Within DFT (PBE), NbIrCoNi (Pmmm, No. 47) is found to have a net spin moment of 0.1 Bohr magnetons per atom. Within DFT (PBE), Li$_{5}$ClBr$_{4}$ (I4/mmm, No. 139) (remark: doubtful) is found to have a hole effective mass (harmonic mean over directions) of 1.326 m₀. Ga$_{5}$AlN$_{6}$ (R3, No. 146) (ε_[0001] = -1.6%, uniaxial) was studied in HSE06@PBE, where its calculated minimum direct energy gap equals 3.381 eV. Within DFT (PBEsol), GaAlAs$_{2}$ (P3m1, No. 156) (P3m1-ordered, unlike-pair fraction 17%) is found to have a ρ of 4.452 g/cm³, an average distance from each atom to its closest neighbor of 2.460 Å, a lattice constant a of 4.010 Å and a unit-cell edge length c of 19.81 Å. Within DFT (PBEsol), a two-dimensional crystal of CdBrI (remark: doubtful) is found to have an ionisation energy of 6.4 eV. rock-salt ZrC (Fm-3m) was studied in SCAN, where its near-Fermi-level density of states (DOS, window half-width ≈ 0.2 eV) equals 0.136 states/eV per atom, its intraband plasma frequency ω$_{p}$ (isotropic average) equals 3.243 eV and its bulk resistivity × MFP, directional mean equals 31.84 10⁻¹⁶ Ω m². Li$_{2}$GeTeO$_{6}$ (R3, No. 146) (biaxially strained by +2% in the (0001) plane, cell otherwise fixed) was studied in LAK, where its hole effective mass (harmonic mean over directions) equals 2.421 m₀, its E$_{strain}$ equals 7.785 meV/atom and its mean in-plane stress (negative in compression) equals 6.789 GPa. Sc$_{4}$GaN$_{5}$ (R$\bar{3}$m, No. 166) was studied in DFT-LDA (remark: doubtful: the gap is so narrow that the bands may be inverted), where its conduction-band effective mass equals 0.29 m₀. Within DFT (PBEsol), a two-dimensional crystal of SnS (ε = +3.2% along the shortest lattice translation, zero transverse strain) is found to have an E$_{strain}$ of 5.661 meV/atom and a uniaxial stress (tension positive) of 1.353 N/m. Within r2SCAN meta-GGA, AlBN$_{2}$ (P3m1, No. 156) (biaxially strained by +3% in the (0001) plane) (remark: doubtful) is found to have a conduction-band effective mass of 0.89 m₀. Within DFT (PBEsol), Nb$_{2}$O$_{5}$ (I4/mmm, No. 139) (remark: doubtful) is found to have a volume per atom of 19 Å^3/atom. As measured, Nb2O5 (C2/c) has a volume of 11.91 Å³/atom (diffraction). Within r2SCAN meta-GGA, a sheet of In6Se5S is found to have an ionisation energy of 6.3 eV.